When Ca2Al2O5 (space group Ima2) is calculated with r2SCAN meta-GGA, the optical dielectric constant calculated with r2SCAN is 3.21. We ran r2SCAN meta-GGA on Zr6O11 (space group Pmm2) and found that its optical dielectric constant calculated with r2SCAN is 6.63. We ran r2SCAN meta-GGA on InClF2 (space group P42/mnm) and found that its optical dielectric constant calculated with r2SCAN is 2.75. We ran r2SCAN meta-GGA on CuMg2GaSe4 (space group I-42m) and found that its optical dielectric constant calculated with r2SCAN is 6.13. When BaCu2SnS4 (space group P3121) is calculated with r2SCAN meta-GGA, the optical dielectric constant calculated with r2SCAN is 7.29. In the lab, BaCu2SnS4 (trigonal P31) shows an electronic permittivity of 4.8 (film, spectroscopic ellipsometry). We ran r2SCAN meta-GGA on hexagonal delafossite copper scandium oxide and found that its optical dielectric constant calculated with r2SCAN is 5.50. When zinc oxide (ZnO) (space group F-43m) is calculated with r2SCAN meta-GGA, the optical dielectric constant calculated with r2SCAN is 4.51. In experiments on ZnO (wurtzite, P63mc), the electronic permittivity is 3.75. When thortveitite-type scandium pyrogermanate (space group C2/m) is calculated with r2SCAN meta-GGA, the optical dielectric constant calculated with r2SCAN is 3.58. When Ag3SbO4 (space group P4122) is calculated with r2SCAN meta-GGA, the optical dielectric constant calculated with r2SCAN is 6.06. When tricalcium aluminate (Ca3Al2O6) (space group R-3) is calculated with r2SCAN meta-GGA, the optical dielectric constant calculated with r2SCAN is 3.02. We ran r2SCAN meta-GGA on tetradymite (Bi2Te2S) and found that its optical dielectric constant calculated with r2SCAN is 17.73. When Cd4ZnSe5 (space group I-4) is calculated with r2SCAN meta-GGA, the optical dielectric constant calculated with r2SCAN is 6.54. We ran r2SCAN meta-GGA on Li4ZrO4 (space group Cmcm) and found that its optical dielectric constant calculated with r2SCAN is 3.14. When Na5InS4 (space group P21/m) is calculated with r2SCAN meta-GGA, the optical dielectric constant calculated with r2SCAN is 3.72. When Ba3SnO5 (space group I4/mcm) is calculated with r2SCAN meta-GGA, the optical dielectric constant calculated with r2SCAN is 3.84. We ran r2SCAN meta-GGA on zinc thioaluminate (ZnAl2S4) (space group Fd-3m) and found that its optical dielectric constant calculated with r2SCAN is 5.80. We ran r2SCAN meta-GGA on K2NiF4-type dicalcium silicate and found that its optical dielectric constant calculated with r2SCAN is 3.50. When SrBiO3 (space group P21/c) is calculated with r2SCAN meta-GGA, the optical dielectric constant calculated with r2SCAN is 6.99. We ran r2SCAN meta-GGA on Ca2ZrO4 (space group Pbca) and found that its optical dielectric constant calculated with r2SCAN is 3.82. We ran r2SCAN meta-GGA on Cu8SnGe7O8N8 (space group Cm) and found that its optical dielectric constant calculated with r2SCAN is 5.11. When Mg8Cd7SnTe4Se12 (space group P1) is calculated with r2SCAN meta-GGA, the optical dielectric constant calculated with r2SCAN is 5.69. When K8Pb3CdCl16 (space group C2/m) is calculated with r2SCAN meta-GGA, the optical dielectric constant calculated with r2SCAN is 2.85. When Mg2TeSe (space group R3m) is calculated with r2SCAN meta-GGA, the optical dielectric constant calculated with r2SCAN is 4.67. We ran r2SCAN meta-GGA on BaLa2ZnS5 (space group I4/mcm) and found that its optical dielectric constant calculated with r2SCAN is 6.26. When Ca3PdP2 (space group Pnma) is calculated with r2SCAN meta-GGA, the optical dielectric constant calculated with r2SCAN is 11.25. When Sr2CaWO6 (space group P21/c) is calculated with r2SCAN meta-GGA, the optical dielectric constant calculated with r2SCAN is 3.98. We ran r2SCAN meta-GGA on Sm3ErO6 (space group R-3) and found that its optical dielectric constant calculated with r2SCAN is 3.87. When La2H4Se (space group P-3m1) is calculated with r2SCAN meta-GGA, the optical dielectric constant calculated with r2SCAN is 7.52. We ran r2SCAN meta-GGA on MgIn2Se2S2 (space group R-3m) and found that its optical dielectric constant calculated with r2SCAN is 5.78. We ran r2SCAN meta-GGA on matlockite (lead chlorofluoride) and found that its optical dielectric constant calculated with r2SCAN is 4.34. When Mg2CdTe3 (space group Cmc21) is calculated with r2SCAN meta-GGA, the optical dielectric constant calculated with r2SCAN is 5.60. We ran r2SCAN meta-GGA on AgMg2AlS4 (space group Pmn21) and found that its optical dielectric constant calculated with r2SCAN is 4.40.